Calculated properties

Sb substituting for Pb in MgRuPb2O6 [C2/m] (1 in 6) was studied in r2SCAN+rVV10, where its mean density of states in a window of roughly ±0.4 eV centred on E_F equals 0.197 states/eV per atom, its spin polarisation of the electronic states near the Fermi level equals 78.41 %, its net spin magnetic moment per cell equals 7 Bohr magnetons and its largest single-site spin moment (m_max) equals 1.487 Bohr magnetons. The (11-20) surface of CdInPSe [R3m] (4.2 Å film) was studied in HSE06, where its EA equals 3.43 eV. Within PET-OMAD-S+D3(BJ) (machine-learned potential), the (010) surface of B5P2AsSb2 [Imm2, no. 44] (5.1 Å thick film) (remark: doubtful: the cells may differ in a second way, such as a distortion that only some of them made, so their differences needn't come from the stated change) is found to have a surface formation energy of 1.87 J/m^2. Within r2SCAN, neutral antisite Mn on the La sublattice (Mn_La) in orthorhombic perovskite LaMnO3 (40-atom host supercell) is found to have a mean outward displacement of first-shell atoms from the defect site of 0.029 Å and a largest displacement of a host atom of 0.219 Å. Ta-site Ti (Ti_Ta) in Ba3Ta2O8 [R-3m, no. 166] (1/4 substitution) was studied in HSE12, where its computed widest DOS gap near the Fermi level E_F equals 5.042 eV, its computed E_LUMO − E_HOMO equals 0.536 eV, its net spin magnetic moment per cell equals 1 Bohr magnetons and its largest single-site spin moment (m_max) equals 0.307 Bohr magnetons. spinel MgV2O4 [Fd-3m] was studied in HSE06 (remark: not the ground state), where its largest single-site spin moment (m_max) equals 1.867 Bohr magnetons. When it is measured, the ordered moment is 0.47 μB (for V, the component along c, at a low temperature, by neutron diffraction, on a single crystal). Within TASK, PuIn [P4/mmm, no. 123] is found to have a mean density of states in a window of roughly ±0.2 eV centred on E_F of 1.775 states/eV per atom, an average Fermi velocity of 2.294 10⁵ m/s, a spin polarisation of the electronic states near the Fermi level of 73.46 % and a largest single-site spin moment (m_max) of 5.827 Bohr magnetons. Within rev-vdW-DF2, the (110) surface of TiWN [I4_1md, no. 109] (7.4 Å thick film) is found to have a mean density of states in a window of roughly ±0.2 eV centred on E_F of 0.779 states/eV per atom. Ge-site Sn (Sn_Ge) in A15 Cr3Ge (1/8 substitution) was studied in rSCAN, where its mean density of states in a window of roughly ±0.4 eV centred on E_F equals 0.753 states/eV per atom. Within LDA, the (100) surface of ordered Hg0.4Zn0.6S0.8Se0.2 [I-4m2, no. 119] (5.9 Å thick film) is found to have an EA of 4.26 eV. The (001) surface of MgHfSb [P4/nmm, no. 129] (14.7 Å thick film) was studied in r2SCAN+SOC, where its surface formation energy equals 0.60 J/m^2. Ni substituting for Al (5-fold site) in La2Ag2Al3 [C2/m] (1 in 12) was studied in r2SCAN+rVV10, where its mean density of states in a window of roughly ±0.4 eV centred on E_F equals 0.588 states/eV per atom. The (100) surface of SrAuIn [Pnma, no. 62] (15.3 Å thick film) was studied in TASK, where its mean density of states in a window of roughly ±0.2 eV centred on E_F equals 0.450 states/eV per atom. Fe3Al2 [Fdd2, no. 43] was studied in MACE-MPA-0 (machine-learned potential), where its softest optical mode frequency at q = 0 (negative if unstable) equals 43.24 1/cm. NaLi2LaP2 [P-3m1, no. 164] was studied in PET-OMat-S+D3(BJ) (machine-learned potential), where its bulk modulus K equals 58 GPa. Within PBEsol, Pb3CdSeTe3 [Amm2, no. 38] is found to have a heat of formation of -0.37 eV/atom.